Simulation summary

| crystal | symmetry | system | method | remark | net spin moment [μ_B/atom] | lab value |
|---|---|---|---|---|---|---|
| V<sub>3</sub>WS<sub>8</sub> | P-6m2 | fixed WMo<sub>3</sub>S<sub>8</sub> cell | LDA | - | 0.07 | - |
| spinel Ni<sub>2</sub>GeO<sub>4</sub> | - | under 16 GPa | HSE06 | - | 0.57 | - |
| FePtRhGe | F-43m | - | MS-PBEl | - | 0.74 | - |
| CoCa<sub>2</sub>O<sub>3</sub> | Immm | - | PBEsol | - | 0.18 | - |
| Cu<sub>4</sub>FeS<sub>4</sub> | I-42m | under 3 GPa | r²SCAN+rVV10 | - | 0.44 | - |
| CrTiN<sub>2</sub> | P4/mmm | - | WC | - | 0.62 | - |
| FeB | Cmcm | - | HSE06 | doubtful: the run may have ended in a false, metastable or unconverged electronic or spin state | 1.31 | FeB (FeB type, Pnma): saturation moment per atom 0.56 μB (bulk magnetic measurements) |
| FeCa<sub>2</sub>O<sub>2</sub>F<sub>2</sub> | I4/mmm | - | r²SCAN | - | 0.52 | - |
| MoNa<sub>2</sub>OBr<sub>5</sub> | I4mm | - | HSE06 | not the ground state | 0.11 | - |
| LaY2TiO | P4/mmm | on the lattice of LaY2ZrO | PBEsol+SOC | - | 0.22 | - |
| Pt<sub>5</sub>Fe<sub>4</sub> | I4/mmm | - | r²SCAN | - | 1.66 | - |
| Co<sub>2</sub>FeGe | P4/mmm | - | AM05 | - | 1.31 | Co2FeGe (Fm-3m): net moment 1.44 μB/atom |
| MoSnO<sub>4</sub> | I4<sub>1</sub>md | - | r²SCAN | not the ground state | 0.33 | - |
| CrAl3 | I4/mmm | - | PBEsol | not the ground state | 0.25 | - |
| orthorhombic CuGeO<sub>3</sub> | - | uniaxial [010] strain of -0.5% | PBEsol+SOC | not the ground state | 0.20 | - |
| Ti3Cu | Fm-3m | on the lattice of Ti3Ir | PBEsol | - | 0.25 | - |
| γ-Ni<sub>2</sub>SiO<sub>4</sub> | - | (110) biaxial strain, ε = -1.6% | optB88-vdW | - | 0.57 | - |
| quaternary Heusler AlNiCoMn | - | - | LDA+SOC | - | 1.14 | AlNiCoMn (alloy, Pm-3m): saturation moment per atom 1.225 μB (magnetometry) |
| LiFeSn2O6 | R3 | - | PBEsol | not the ground state | 0.50 | - |
| MnCrCaP<sub>2</sub> | I-4m2 | (100) biaxial strain, ε = +1.5% | SCAN+rVV10 | - | 0.76 | - |
| AuNi<sub>5</sub> | P4/mmm | - | LDA | - | 0.43 | - |
| VAu5 | P2/m | +1.5% biaxial strain in the (001) plane | r²SCAN | - | 0.00 | - |
| CoCu<sub>2</sub>Ba<sub>2</sub>O<sub>2</sub>Se<sub>2</sub> | I4/mmm | - | LDA | - | 0.25 | - |
| Co<sub>2</sub>WVZr<sub>2</sub>Si<sub>4</sub> | C222 | - | r²SCAN | - | 0.48 | - |